Rb2AuCuTe2 (space group C2/m) by PBEsol => volume 38 Å^3/atom
BaO4Sr3 (space group Pm-3m, #221), biaxially strained by +1% in the (001) plane by rigid-ion Morse (force field) (remark: without LO-TO splitting) => ω_max(Γ) 447 1/cm
AgCd5 (space group P4/mmm, #123) by MACE-MPA-0 (machine-learned potential) => formation energy per atom 0.0 eV/atom
ZrSe5 (space group Cmcm) by LDA (remark: without LO-TO splitting) => ω_max(Γ) 307 1/cm
Ge2Pd (space group Pnnm, #58) by HSE06 => formation energy per atom -0.3 eV/atom
CuIrLa (space group P-6m2, #187) by PET-OMat-S (machine-learned potential) => formation energy per atom -0.4 eV/atom
MgPb2SSe2 (space group Imm2, #44), under uniaxial strain of +0.75% in the [100] direction by optB88-vdW => elastic strain energy 0.322 meV per atom, longitudinal stress in uniaxial tension (+) or compression (−) 0.530 GPa
Al3Cu2Ni (space group Imma, #74) by PBEsol => bulk modulus K 125 GPa
AgCu2PS4 (space group Pmn2_1, #31), +2.4% [010] uniaxial strain, lateral dimensions fixed by r2SCAN => wavenumber of the lowest-lying optical phonon at the Brillouin zone centre (negative if imaginary) 40.03 1/cm, mean electronic dielectric constant ε∞ 7.791, n∞ (orientational average) 2.791
ilmenite-type ZnTiO3 (space group R-3), +1.2% biaxial strain in the (0001) plane by SG4 => wavenumber of the lowest-lying optical phonon at the Brillouin zone centre (negative if imaginary) 132.1 1/cm, mean electronic dielectric constant ε∞ 5.916, n∞ (orientational average) 2.432, double refraction (ne − no) -0.265
YNi2Si2 (space group I4/mmm) by PBEsol => volume 15 Å^3/atom [experimental value: volume 14.97 Å³/atom (diffraction)]
AgAlCl6Cs2 (space group Fm-3m, #225), at the lattice parameters of Cs2KAlCl6 by M08-SO => calculated band-gap energy 6.5 eV